DFT results

Task: estimate the HSE06 result for InY2Pd3 (P4/mmm).
Answer: cell volume per atom 20.3 A^3/atom

Q: What does r2SCAN+D3(BJ) give for Pt5SSe4Te5 (P3m1) (ε_biax = -0.5% in the (0001) plane)?
A: The electronic DOS in a window of about ±0.4 eV centered on the Fermi energy is 0.344 states/eV per atom, the E(ε) − E(0) is 0.628 meV atom⁻¹ and the average in-plane stress (tensile positive) is -0.892 GPa.

Q: What does SevenNet-0 (machine-learned potential) give for Cr7Sn (I4/mmm) (remark: doubtful: it relaxed to a cell whose proportions differ from the given one's by over 8%)?
A: The G_VRH is 44.55 GPa, the Young's modulus (Voigt–Reuss–Hill average) is 123.6 GPa, the single-crystal elastic constant C11 is 234.4 GPa, the single-crystal elastic constant C12 is 158.9 GPa, the single-crystal elastic constant C13 is 167.9 GPa and the single-crystal elastic constant C33 is 196.0 GPa.

Q: What does r2SCAN give for Fe4TiSnO8 (I-4m2)?
A: The largest atomic spin magnetic moment is 3.630 Bohr magnetons.

Task: estimate the rev-vdW-DF2 result for SnS2O6 (P-3m1) (remark: doubtful: two programs disagree under rev-vdW-DF2).
Answer: hole effective mass m_h* harmonically averaged over directions 3.573 m_0

Q: What does PBEsol give for scandium oxyfluoride (ScOF) (R-3m)?
A: The B_0 is 156 GPa.

Q: What does LDA give for InFeRh4Al2 (P4/mmm) (remark: not the ground state)?
A: The electronic DOS in a window of about ±0.2 eV centered on the Fermi energy is 0.654 states/eV per atom, the spin polarisation in the vicinity of the Fermi level is -64.27 % and the largest atomic spin magnetic moment is 3.078 Bohr magnetons.

Q: What does r2SCAN give for InAlBSb3 (Cc) (remark: doubtful: it includes the strain energy of another functional's geometry)?
A: The ΔH_f is 0.08 eV atom⁻¹.

Task: estimate the HSE06 result for KTlAu2I4 (I222).
Answer: calculated smallest valence-to-conduction band gap at the same k-point 3.546 eV

Q: What does MACE-MPA-0 (machine-learned potential) give for Zr4ZnCdS (P-1)?
A: The G_VRH is 30.24 GPa, the Young's modulus (Voigt–Reuss–Hill average) is 81.83 GPa, the Poisson's ratio ν_H in the Hill approximation is 0.353, the longitudinal wave speed c_L in a polycrystal is 4.501 km/s, the polycrystalline shear wave velocity is 2.146 km/s and the elastic Debye temperature θ_D is 261.5 K.

Q: What does r2SCAN+rVV10 give for NiPdSn2S6 (Cm) (on the lattice of PdPtSn2S6)?
A: The m_e* is 0.49 m_0.

Task: estimate the r2SCAN result for Al2BiO5 (C2/c).
Answer: mean distance between the aluminum site and the 6 closest atoms 1.938 Å

Q: What does HSE06+D3(BJ) give for C2H2N6O4 (P21/c) (P = 6 GPa) (remark: doubtful)?
A: The hole effective mass m_h* harmonically averaged over directions is 4.810 m_0.

Q: What does r2SCAN0 give for Nb2Co2GaBi (I-42d)?
A: The calculated smallest valence-to-conduction band gap at the same k-point is 2.104 eV.

Q: What does MS2 give for CrPt (Pmma)?
A: The electronic DOS in a window of about ±0.4 eV centered on the Fermi energy is 0.834 states/eV per atom and the largest atomic spin magnetic moment is 2.610 Bohr magnetons.
Measurements on CrPt (P4/mmm) find an ordered moment of 2.24 μB (for Cr, neutron diffraction).

Task: estimate the rev-vdW-DF2 result for MnFe (P-6m2) (56% unlike-species pairs, P-6m2 ordering).
Answer: electronic DOS in a window of about ±0.2 eV centered on the Fermi energy 1.265 states/eV per atom

Task: estimate the PET-OMat-S (machine-learned potential) result for Sc2In3Al2N7 (I4mm).
Answer: cell volume per atom 11.5 A^3/atom

Q: What does r2SCAN give for LaPd4Al3 (C2/m) (ε_biax = +1% in the (0001) plane)?
A: The calculated bandgap is 0.00 eV.

Q: What does OFR2 give for La2ZrSn2 (Immm)?
A: The electronic DOS in a window of about ±0.2 eV centered on the Fermi energy is 0.977 states/eV per atom.

Q: What does HSE06 give for CaSr2PdO5 (Immm)?
A: The calculated bandgap is 1.40 eV.

Q: What does PBEsol give for Pd3Co7 (C2/m)?
A: The mean distance between the cobalt site and the 12 closest atoms is 2.554 Å.

Q: What does PBEsol give for Ti5PbSi2 (I4/mcm) (same cell size and shape as Ti5GeSi2)?
A: The electronic DOS in a window of about ±0.4 eV centered on the Fermi energy is 0.940 states/eV per atom.

Q: What does r2SCAN give for Hf3TaAl2C2 (P3m1)?
A: The electronic DOS in a window of about ±0.4 eV centered on the Fermi energy is 0.291 states/eV per atom.

Q: What does PET-MAD-S 1.6 (machine-learned potential) give for MgAu2SiS2Se2 (C2)?
A: The cell volume per atom is 23.6 A^3/atom.

Task: estimate the r2SCAN result for Sr4Ti4O11 (Amm2).
Answer: cell volume per atom 12.7 A^3/atom

Q: What does PBEsol give for PdSe2 (Pnnm)?
A: The cell volume per atom is 20.1 A^3/atom.
Experimentally, PdSe2 (Pbca) has a volume of 21.20 Å³/atom (diffraction).

Task: estimate the r2SCAN result for ZrTiNi2Ge2 (Pmn21) (on the lattice of HfZrNi2Ge2) (remark: doubtful: the average over energy may be far from the value at the Fermi level itself, and can even change the other way).
Answer: electronic DOS in a window of about ±0.4 eV centered on the Fermi energy 0.499 states/eV per atom

Task: estimate the PBEsol+D3 result for delafossite copper gallium oxide (R-3m).
Answer: m_e* 0.44 m_0

Task: estimate the PBEsol result for Cu3SbSe4 (Amm2).
Answer: cell volume per atom 21.2 A^3/atom
Measurements on Cu3SbSe4 (I-42m) find a volume of 22.59 Å³/atom (diffraction).

Q: What does rVV10 give for C11H20N2O3 (P1) (at 4 GPa) (remark: doubtful)?
A: The hole effective mass m_h* harmonically averaged over directions is 3.762 m_0.

Q: What does PBEsol give for TaCrIr6 (P4/mmm)?
A: The electronic DOS in a window of about ±0.2 eV centered on the Fermi energy is 0.652 states/eV per atom, the spin polarisation in the vicinity of the Fermi level is 39.73 %, the largest atomic spin magnetic moment is 1.589 Bohr magnetons, the magnetocrystalline anisotropy energy (positive for an easy axis) is -0.290 meV atom⁻¹, the magnetocrystalline anisotropy constant K (K > 0 for an easy axis) is -3.296 MJ/m³ and the orbital part of the moment on the most strongly magnetic element is 0.023 Bohr magnetons.

Q: What does r2SCAN give for Zn5HgSe3Te3 (P3m1) (at 0.5 GPa)?
A: The relative volume change is -0.940 %.